At the r2SCAN meta-GGA level, Pt2SbTe2 (P63/mmc) shows a volume of 23.8 Å³ per atom.
According to r2SCAN meta-GGA, Ni13In9 (C2/m) has a crystal density of 9.35 g/cm^3, an energy above the lowest-energy combination of other phases of 56 meV per atom, a cohesive energy of the solid of 3.86 eV/atom and a D(E_F) of 0.52 per eV per atom.
According to G₀W₀@r²SCAN (with r²SCAN's spin-orbit coupling added), LuAl3C3 (P63/mmc) has a theoretical lowest direct energy gap at the G0W0 level including spin–orbit interaction of 2.00 eV and a theoretical difference between the direct and fundamental band gaps (G0W0+SOC) of 1.24 eV.
At the r²SCAN+D4 level, GaCl3 (C2/m) shows a lattice energy (E_latt) of 78.1 kJ/mol.
According to r2SCAN meta-GGA, BaOsO3 (Pm-3m) has a site magnetic moment (max.) of 0.85 μB, a saturation magnetisation μ_0M_s of 0.00 T, a magnitude of the spin polarization at the Fermi level of 0.0 % and a FM stabilisation energy against the most favourable competing order of -7 meV per magnetic atom.
At the r²SCAN+U+rVV10 level, Cs2CrSnCl6 (C2/c) shows a formation energy per atom of -1.72 eV/atom.
At the HSEsol level, rubidium tetrachloropalladate (P4/mmm) shows a total magnetic moment per atom of 0.00 μ_B/atom.
At the r²SCAN+U level, NiAlO2 (R-3m) shows a G of 93.1 GPa and a Young's modulus of elasticity of 239 GPa.
According to r2SCAN meta-GGA, inverse spinel copper ferrite (Imma) has a formation energy per atom of -1.40 eV/atom. Measurements on CuFe2O4 (phase not stated) find a formation enthalpy of -230.69 kcal/mol (single crystal, 298 K).
According to r2SCAN meta-GGA, Pr6Fe13Sb (I4/mcm) (remark: 4f moments left out) has a site magnetic moment (max.) of 2.93 μB, a saturation magnetisation μ_0M_s of 0.00 T, a magnitude of the spin polarization at the Fermi level of 0.0 % and a FM stabilisation energy against the most favourable competing order of -5 meV per magnetic atom.
At the DFT (PBE) level, Zr2CS MAX phase (P63/mmc) shows a theoretical band gap of 0.00 eV. Experiment gives it a band gap of 0 eV (211 MAX phase, hexagonal, metallic, no gap).
At the DFT (PBE) level, quartz-type boron phosphate (P3221) shows a crystal density of 2.93 g/cm^3, an energy above the lowest-energy combination of other phases of 41 meV per atom and a cohesive energy of the solid of 5.94 eV/atom. Measurements on it find a density of 3.05 g/cm³ (quartz type, sink-float).
At the r2SCAN meta-GGA level, MnCoSn4 (P4/nbm) shows a volume of 20.0 Å³ per atom.
At the r2SCAN meta-GGA level, CsRh5ZnP2 (P4/mmm) shows a total magnetic moment per atom of 0.00 μ_B/atom.
According to r2SCAN meta-GGA, GdYbON (R3m) has a volume of 14.4 Å³ per atom.
According to r2SCAN meta-GGA, LaCuSnS3 (P21/m) has a total magnetic moment per atom of 0.00 μ_B/atom.